DFT results

| Formula | Space group | Functional | Result | expt. |
|---|---|---|---|---|
| CuSi2P3 | Imm2 | HSE06 | theoretical minimum vertical gap between the valence and conduction bands 0.29 eV; density 3.28 g/cm³; E_hull (compound itself excluded from the hull) 6 meV atom⁻¹ | - |
| BrClF2K2 | Cm, no. 8 | HSE06 | theoretical minimum vertical gap between the valence and conduction bands 4.43 eV | - |
| AgBiP2S6 | P312, no. 149 | HSE06 | theoretical minimum vertical gap between the valence and conduction bands 2.75 eV; density 3.49 g/cm³; E_hull (compound itself excluded from the hull) -12 meV atom⁻¹ | AgBiP2S6 (P-1): band gap 1.7 eV (powder, 295 K, diffuse reflectance) |
| AgNaO2 | Cmcm, no. 63 | HSE06 | theoretical minimum vertical gap between the valence and conduction bands 2.57 eV | - |
| RbF·H2O | Pnma, no. 62 | HSE06 | theoretical minimum vertical gap between the valence and conduction bands 7.50 eV | - |
| Al2P2Sr | P63/mmc, no. 194 | HSE06 | theoretical minimum vertical gap between the valence and conduction bands 2.04 eV | - |
| CuSb2Te4Tl | R3m, no. 160 | HSE06 | theoretical minimum vertical gap between the valence and conduction bands 0.72 eV | - |
| GeK4Si2Te6 | C2, no. 5 | r2SCAN | theoretical minimum vertical gap between the valence and conduction bands 2.01 eV | - |
| F6KO5Ta3 | P-6, no. 174 | HSE06 | theoretical minimum vertical gap between the valence and conduction bands 5.61 eV; theoretical fundamental gap including spin–orbit effects 5.39 eV | - |
| As2Ge3Te6 | R-3m, no. 166 | HSE06 | theoretical minimum vertical gap between the valence and conduction bands 0.51 eV | - |
| Br2ClRb | Pnma, no. 62 | r2SCAN+rVV10 | theoretical minimum vertical gap between the valence and conduction bands 2.62 eV | - |
| INaO6Sr2 | P21/c, no. 14 | HSE06 | theoretical minimum vertical gap between the valence and conduction bands 4.83 eV | - |